DFT results

* CsGdO₂ [R-3m, rhombohedral]: r²SCAN site magnetic moment (max.) 6.87 μ_B, J_s 0.00 T, magnetic energy difference ΔE = E_other − E_FM (lowest-energy other order) -4 meV per magnetic atom
* NaBeBO₃ [P-1, triclinic]: AFQMC on cohesion (against r2SCAN) AFQMC correction to the cohesive energy -0.06 eV atom⁻¹
* Ac₂SbI₃ [Pc, monoclinic]: r2SCAN+D4 volume per atom 43.6 A^3/atom
* AlB2-type ScZn₂: GGA-PBE volume per atom 17.5 A^3/atom
* SrPtPb₃ [I4mm, tetragonal]: r²SCAN enthalpy of formation -0.47 eV atom⁻¹
* CoPd4Be5 [P4/mmm]: r²SCAN K_0 194 GPa
* Cr₂O₃ [P2₁2₁2₁, orthorhombic]: r2SCAN+U density 5.37 g/cm³, E_compound − E_competing phases 168 meV atom⁻¹ [lab value: Cr2O3 (corundum, R-3c): density = 5.225 g/cm³ (298 K, X-ray density)]
* Gd₂SBr₂ [R-3m, rhombohedral]: r2SCAN+rVV10 site magnetic moment (max.) 7.18 μ_B, J_s 0.00 T, magnetic energy difference ΔE = E_other − E_FM (lowest-energy other order) -121 meV per magnetic atom
* Os2ZrAl [Fm-3m]: r²SCAN enthalpy of formation -0.49 eV atom⁻¹
* BaCuSb [P6₃/mmc, hexagonal]: r²SCAN density 6.11 g/cm³, cohesive energy (E_coh) 3.67 eV atom⁻¹, electronic DOS g(E_F) 0.05 per eV per atom
* Ta5Ge3C [P63/mcm]: r²SCAN density 13.87 g/cm³, E_compound − E_competing phases 4 meV atom⁻¹, cohesive energy (E_coh) 7.03 eV atom⁻¹, electronic DOS g(E_F) 0.30 per eV per atom
* Sr₂Ge₂F [C2/m, monoclinic]: r²SCAN enthalpy of formation -1.72 eV atom⁻¹
* CmAu2Ge2 [P21/m]: r²SCAN density 12.80 g/cm³, cohesive energy (E_coh) 4.15 eV atom⁻¹, electronic DOS g(E_F) 0.29 per eV per atom
* LiVTe₂ [P-3m1, trigonal]: GGA-PBE computed energy band gap 0.00 eV
* Sr2FeO3Cl [P4/nmm]: r2SCAN+U+rVV10 site magnetic moment (max.) 3.76 μ_B, J_s 0.00 T, magnetic energy difference ΔE = E_other − E_FM (lowest-energy other order) -191 meV per magnetic atom [lab value: ordered moment = 3.93 μB (for Fe, at 4 K, by neutron diffraction, on a powder)]
* NaLi₂AlH₆ [Pc, monoclinic]: r²SCAN density 1.22 g/cm³, cohesive energy (E_coh) 2.48 eV atom⁻¹